rev-vdW-DF2 run on CdSnO3 (R-3), on the lattice of CoSnO3 finished: calculated band gap = 1.69 eV; vs observed: unstrained CdSnO3 (ilmenite, R-3): band gap 3.07 eV
DFT (PBEsol) run on TiV3O8 (P2/m), under biaxial strain of -2.25% in the (001) plane finished: calculated band gap = 0.00 eV
DFT (PBE) run on RuCo3Si4 (R3), under biaxial strain of -0.75% in the (0001) plane finished: calculated band gap = 0.00 eV
DFT-LDA run on CuGaSeTe (P-3m1) finished: calculated band gap = 0.00 eV; vs observed: CuGaSeTe (I-42d): band gap 1.4 eV (film, optical transmittance and reflectance)
DFT (PBEsol) run on InAlO3 (R3c), under biaxial strain of +1.5% in the (0001) plane finished: calculated band gap = 2.24 eV
GW (G0W0 from PBE) run on MoAsF (R3m), +2.25% uniaxial deformation along [1-100] finished: calculated band gap = 1.46 eV
LAK run on ScInGa2O6 (P-3m1) finished: calculated band gap = 3.03 eV
GW (G0W0 from PBE) run on cubic SrHfO3 finished: calculated band gap = 5.42 eV; vs observed: band gap 6.1 eV (cubic perovskite)